Computed values

CmS2 in P21/m, -1.6% [001] uniaxial strain by PBEsol+SOC => largest spin moment on one atom 6.339 μB, largest orbital moment on one atom, in size 0.088 μB
RbErS2 in P63/mmc by HISS => largest spin moment on one atom 2.996 μB
wolframite-type nickel(II) tungstate, +4.5% axial strain along [010] at fixed cross-section by PBEsol => largest spin moment on one atom 1.534 μB, energy relative to the unstrained cell 15.76 meV/atom, uniaxial stress, positive in tension 10.66 GPa [lab value: NiWO4 (P2/c): ordered moment 2.25 μB (for Ni, by neutron diffraction, on a single crystal)]
Pt3Se6Te2V in P3m1, +2% [11-20] uniaxial strain by sX-LDA => largest spin moment on one atom 2.182 μB
Ag2Ce2O2STe in Imma by PBEsol => largest spin moment on one atom 0.853 μB
AmOCl (americium oxychloride) in P4/nmm, +2.25% [110] uniaxial strain by AM05+U => largest spin moment on one atom 6.115 μB
Cr2O3 (chromium(III) oxide) in Immm, magnetic ordering: UUD by LDA => largest spin moment on one atom 2.430 μB, energy relative to the parallel start -64.16 meV per Cr atom [lab value: Cr2O3 (corundum, R-3c): ordered moment 2.8 μB (for Cr, neutron diffraction)]
Ba3Ge16Ni4 in I4/mmm by PBE => largest spin moment on one atom 0.000 μB
VClBr3 in Pmn21, at 1 GPa by HSE06+D3(BJ) => largest spin moment on one atom 1.052 μB
Ba2LaO6Ru in R-3 by PBEsol => largest spin moment on one atom 1.498 μB [lab value: Ba2LaO6Ru (P-1): ordered moment 1.96 μB (powder, for Ru, neutron diffraction)]
SrFeBi2O6 in R3, spins up-up-down by r2SCAN => largest spin moment on one atom 4.002 μB, energy relative to the parallel start 5.787 meV per Fe atom
gaspéite (nickel(II) carbonate), +1% [1-100] uniaxial strain by r2SCAN (remark: not the ground state) => largest spin moment on one atom 1.706 μB, energy relative to the unstrained cell 0.618 meV/atom, uniaxial stress, positive in tension 2.426 GPa [lab value: NiCO3 (R-3c): ordered moment 1.9 μB (for Ni, at 4.5 K, by neutron diffraction, on a powder)]
rosiaite-type nickel antimonate by PBEsol+SOC => largest spin moment on one atom 1.604 μB, largest orbital moment on one atom, in size 0.160 μB [lab value: NiSb2O6 (P42/mnm): ordered moment 1.6 μB (for Ni, 1.5 K, neutron powder diffraction)]
RaMoF6 in R-3m, -2% biaxial strain in the (11-20) plane by mBEEF => largest spin moment on one atom 1.730 μB
Al4CdCoO8 in F-43m by HLE17 => largest spin moment on one atom 2.627 μB
CuMnO2 in P-1, +1% axial strain along [100] at fixed cross-section by r2SCAN => largest spin moment on one atom 3.711 μB, energy relative to the unstrained cell 0.730 meV/atom, uniaxial stress, positive in tension 2.554 GPa [lab value: unstrained CuMnO2 (triclinic low-temperature crednerite (C-1 setting), P-1): ordered moment 3.03 μB (for Mn, 4 K, neutron powder diffraction)]
C6H6Cl6FeO9Ru2 in P-1, pressure: 1.5 GPa by rVV10 => largest spin moment on one atom 3.395 μB
MnO3Pt in R-3 by LDA => largest spin moment on one atom 4.175 μB
SrMnSeO6 in P312 by PBEsol+SOC => largest spin moment on one atom 2.612 μB, largest orbital moment on one atom, in size 0.020 μB
Cr2N4TiV in Pmmm, pressure: 4 GPa by HSE06 (remark: doubtful) => largest spin moment on one atom 2.713 μB
Cr5Ir in P4/mmm, pressure: 8 GPa by LDA (remark: doubtful) => largest spin moment on one atom 0.000 μB
B2O6SnV in R-3 by LDA+U => largest spin moment on one atom 1.015 μB
Br5Rb2V in I4mm, -2.4% axial strain along [001] at fixed cross-section by HSE06 => largest spin moment on one atom 1.993 μB
Ag2MnO6Se in R3, spin-parallel state by MVS => largest spin moment on one atom 3.074 μB
Co2Ga2Se5 in P-3m1, at 3 GPa by HISS => largest spin moment on one atom 1.423 μB
AlCrF6 in P4/mmm, spin-parallel state by DD-RSH-CAM => largest spin moment on one atom 2.609 μB
Pt2Se5Te3V2 in P3m1, cell parameters taken from Ta2Pt2Se5Te3 by rVV10+SOC => largest spin moment on one atom 1.489 μB, largest orbital moment on one atom, in size 0.052 μB
MoS2Te2Ti in P-6m2, biaxial ε_∥ = +2.25%, (0001) plane by HSE06 => largest spin moment on one atom 0.071 μB
KO3Ru in P21/c by vdW-DF (remark: doubtful: the k-mesh, or the interpolation on it, may be too coarse) => largest spin moment on one atom 0.149 μB
beta-manganese pyrovanadate, biaxial ε_∥ = -2.4%, (001) plane by PBEsol+U => largest spin moment on one atom 3.986 μB, energy relative to the unstrained cell 6.122 meV/atom, mean in-plane stress, positive in tension -3.295 GPa [lab value: unstrained Mn2V2O7 (alpha, triclinic, P-1): ordered moment 5.19 μB (single crystal, for Mn, 4 K, single-crystal neutron diffraction refinement)]
INdO in P4/nmm by r²SCAN+D3(BJ) => largest spin moment on one atom 2.895 μB
TiVSn2S8 in P-3m1 by HSE06+D3(BJ) => largest spin moment on one atom 1.188 μB